Volume: theory against experiment

NH5VSe2O7 (P21/m). Measurements give 10.30 Å³/atom (diffraction). Calculations give 10.34 Å³/atom with DFT (r2SCAN) and 10.32 Å³/atom with r2SCAN+U.

TaO(PO4) (P21/c). Measurements give 14.08 Å³/atom (diffraction). Calculations give 12.71 Å³/atom with DFT (r2SCAN).

C4H9N3O2 (P21/c). Measurements give 8.59 Å³/atom (290 K, diffraction) and 8.97 Å³/atom (298 K, diffraction). Calculations give 8.48 Å³/atom with r2SCAN+rVV10.

HgIn (R-3m). In the lab it is 24.25 Å³/atom (diffraction), 24.34 Å³/atom (diffraction) and 24.12 Å³/atom (diffraction). Calculations give 23.66 Å³/atom with DFT (LDA), 27.21 Å³/atom with DFT-PBE, 25.77 Å³/atom with DFT (r2SCAN), 25.23 Å³/atom with r2SCAN+SOC and 24.41 Å³/atom with DFT-PBEsol.

Tl6SeI4 (P4/mnc). In the lab it is 37.04 Å³/atom (diffraction). Calculations give 40.85 Å³/atom with hybrid DFT (HSE06), 39.04 Å³/atom with DFT (r2SCAN), 41.51 Å³/atom with DFT-PBE, 35.78 Å³/atom with DFT-PBEsol and 40.62 Å³/atom with PBE0.

Na3V(SO4)3 (R-3). Experiment gives 12.47 Å³/atom (293 K, diffraction). Calculations give 12.22 Å³/atom with DFT (r2SCAN).

orthorhombic-I HfO2. Measurements give 11.04 Å³/atom (diffraction). Calculations give 11.05 Å³/atom with hybrid DFT (HSE06), 10.93 Å³/atom with the RPA on the volume (on r2SCAN's orbitals), 11.47 Å³/atom with DFT-PBE, 11.3 Å³/atom with DFT-PBEsol and 11.05 Å³/atom with DFT (r2SCAN).

C7H11N3O3 (P-1). Experiment gives 8.89 Å³/atom (90 K, diffraction), 9.30 Å³/atom (293 K, diffraction) and 9.16 Å³/atom (120 K, diffraction). Calculations give 8.56 Å³/atom with r2SCAN+rVV10.